Eu5Pd2 intermetallic (#15) by r2SCAN -> mean atomic volume 31.7 Å3/atom
Ta4NiAs (I422) by r2SCAN -> mean atomic volume 16.0 Å3/atom
Ag2MgTeSe4 (#74) by r2SCAN -> mean atomic volume 22.4 Å3/atom
C7H14N4O5S (P1) by r²SCAN+rVV10 -> mean atomic volume 8.3 Å3/atom; vs measured: volume 8.71 Å³/atom (298 K, diffraction)